Calculated properties

C16H24Cl2N2O4 (P-1), -2% biaxial strain in the (001) plane | rVV10 | calculated energy band gap 1.57 eV
L12 Fe3Ga, under uniaxial strain of +1.5% in the [111] direction | PBEsol | calculated energy band gap 0.00 eV
PbHg3TeSe3 (Cm) | M08-SO | calculated energy band gap 2.67 eV
rock salt cadmium monosulfide (Fm-3m), (111) biaxial strain, ε = +2.4% | revM11 | calculated energy band gap 5.67 eV [lab value: unstrained CdS (P63mc): band gap = 2.58 eV (at 1.3 K)]
tetragonal TiRh5Ni2 (I4/mmm) | PBEsol | calculated energy band gap 0.00 eV
triclinic RbNbI5Cl (P1) | M05-2X | calculated energy band gap 3.71 eV
rhombohedral LaFCl2 (R3m), at 4 gigapascals | vdW-DF | calculated energy band gap 3.89 eV
CH7N7O4 (Pc), at 1 GPa | DD-r2SCANH | calculated energy band gap 5.59 eV
orthorhombic dicobalt carbide (Co2C) (Pnnm), under uniaxial strain of -2.25% in the [100] direction | PBEsol+DMFT | calculated energy band gap 0.00 eV
hexagonal Y3Zn2In3 (P-62m) | HISS (remark: doubtful: it relaxed to a cell whose proportions differ from the given one's by over 8%) | calculated energy band gap 0.00 eV
orthorhombic LaInHgS3 (Cmcm), under uniaxial strain of +0.5% in the [100] direction | PBEsol | calculated energy band gap 0.61 eV
monoclinic C5FeO5 (C2/c), at 1 gigapascals | r2SCAN+D3(BJ) | calculated energy band gap 3.80 eV